Calculations on KAgBr4 [C2/c] with r²SCAN yield a r²SCAN bandgap excluding SOC of 0.85 eV.
Calculations on Y2RhGeSi [C2/m] with r²SCAN yield a ΔHf of -1.07 eV per atom.
With r²SCAN, we obtain for V3Mn2Ga2 [R-3m] a per-atom electron population of the occupied V(3d) states of 4.0, a DOS-weighted average of E − EF over occupied V 3d states of -1.64 eV, a per-atom electron population of the occupied Mn(3d) states of 5.8, a DOS-weighted average of E − EF over occupied Mn 3d states of -2.58 eV, a per-atom electron population of the occupied Ga(4s) states of 1.2 and a DOS-weighted average of E − EF over occupied Ga 4s states of -7.52 eV.
Calculations on La2AgZn4Ge3 [P-4m2] with r²SCAN yield an imaginary part of the dielectric constant due to interband transitions at 3 eV of 20 and an imaginary part of the dielectric constant due to interband transitions at 5 eV of 7.3.
Calculations on TlPbTeI [R3m] with r²SCAN+rVV10 yield a per-atom electron population of the occupied Tl(6s) states of 1.9, a Tl 6s-band center vs. VBM (occupied states) of -5.13 eV, a per-atom electron population of the occupied Tl(6p) states of 1.0, a per-atom electron population of the occupied Pb(6s) states of 2.0, a Pb 6s-band center vs. VBM (occupied states) of -7.73 eV and a per-atom electron population of the occupied Pb(6p) states of 1.7.
Calculations on face-centered cubic lithium with r²SCAN yield a free-carrier plasma energy without interband screening of 6.89 eV, an energy of the lowest plasmon mode of 7.41 eV, an onset of interband transitions of 3.25 eV, a negative of the ratio of the real to the imaginary part of the permittivity at 633 nm of 17, a solar-weighted absorptance of an optically thick sample of 5 % and a luminous transmittance of a 10 nm thick film of 77 %. Experiment gives Li (Im-3m) a plasma energy of 6.4 eV (Drude fit to optical data).
Calculations on CH6N8O5 [P21/m] with r²SCAN+rVV10 yield a 44 component of the elastic stiffness tensor in Voigt notation of 2.6 GPa, a 55 component of the elastic stiffness tensor in Voigt notation of 22.1 GPa, a 66 component of the elastic stiffness tensor in Voigt notation of 3.6 GPa, a 15 component of the elastic stiffness tensor in Voigt notation of -5.3 GPa, a 25 component of the elastic stiffness tensor in Voigt notation of -0.2 GPa and a 35 component of the elastic stiffness tensor in Voigt notation of 1.8 GPa.
Calculations on CrPaO5 [C2] with r²SCAN yield an average volume per atom of 12.8 Å³/atom.
With r²SCAN, we obtain for Zr3NiRhPdAl3 [P-6] an ε1 at 633 nm of 5.9 and an absorptive part ε2 of the complex permittivity for 633 nm light of 29.
With r²SCAN, we obtain for YPtZn11 [C2/m] an EFG Vzz (Y) of -2.44 ×10²¹ V/m² and an Y quadrupolar asymmetry parameter ηQ of 0.00.
With r²SCAN, we obtain for Er3NiAl3Ge2 [P-62m] an imaginary part of the dielectric constant due to interband transitions at 0.5 eV of 32, an imaginary part of the dielectric constant due to interband transitions at 0.75 eV of 8.4, an imaginary part of the dielectric constant due to interband transitions at 1 eV of 12, an imaginary part of the dielectric constant due to interband transitions at 1.25 eV of 20, an imaginary part of the dielectric constant due to interband transitions at 1.5 eV of 23 and an imaginary part of the dielectric constant due to interband transitions at 2 eV of 18.
With r²SCAN+rVV10, we obtain for SnSe3 [P21/m] an average Bader charge of Sn of 0.98 e and an average Bader charge of Se of -0.33 e.